Computed values

Task: estimate the HSE06 result for BiLuO$_4$ (P2/c).
Answer: calculated smallest valence-to-conduction band separation at the same k-point 2.07 eV

Q: What does r2SCAN give for CuSn2Sb3 (Cc)?
A: The calculated E$_{gap}$ is 0.0 eV.

Task: estimate the r2SCAN result for the (10$\bar{1}$1) GaTi$_4$N$_2$ surface (P6$_3$/mmc).
Answer: surface formation energy 2.0 J/m^2

Task: estimate the r2SCAN result for ReZrSi (P$\bar{6}$2m).
Answer: average volume per atom 16 Å3/atom

Task: estimate the PBEsol result for Ru$_2$CaB$_2$ (I4/mmm).
Answer: bulk elastic modulus 100 GPa

Task: estimate the DD-RSH-CAM with spin-orbit coupling result for t-Na$_3$SbS$_4$.
Answer: calculated E$_{gap}$ 4.0 eV

Task: estimate the LDA result for interstitial nitrogen ($\mathrm{N_{i}}$) in Sc$_4$SeS$_3$ (Cmmm).
Answer: binding energy of a single interstitial N atom -0.03 eV, ΔV on adding one N atom 15.4 Å³ and net cell magnetic moment change ΔM for one added N atom 0.00 μ_B

Task: estimate the r²SCAN+rVV10 result for the neutral arsenic vacancy ($\mathrm{V_{As}}$) in trechmannite (AgAsS$_2$) (under arsenic-rich conditions).
Answer: defect formation enthalpy ΔH$_f$ 2.1 eV

Q: What does r²SCAN+U+rVV10 give for WMnYRbO$_6$ (P2$_1$)?
A: The calculated density is 6.11 g/cm^3 and the ΔE vs. competing phases is 22 meV atom⁻¹.

Task: estimate the r2SCAN result for the (10-14) surface of ZrNbC2 (R-3m).
Answer: adsorption energy E$_{ads}$ of H at the r2SCAN level -0.14 eV, DFT-r2SCAN OH adsorption energy -0.542 eV and r²SCAN adsorption energy difference ΔE_H − ΔE_OH 0.41 eV

Task: estimate the r2SCAN result for Gadox (Gd$_2$O$_2$S).
Answer: formation enthalpy -3.4 eV atom⁻¹
Experiment gives it a formation enthalpy of -1744 kJ/mol, or -3.615 eV/atom (powder, average of compiled experimental values).

Task: estimate the r²SCAN+rVV10 result for the (13$\bar{1}$) GaAg$_5$ surface (C2/m).
Answer: work function Φ 4.7 eV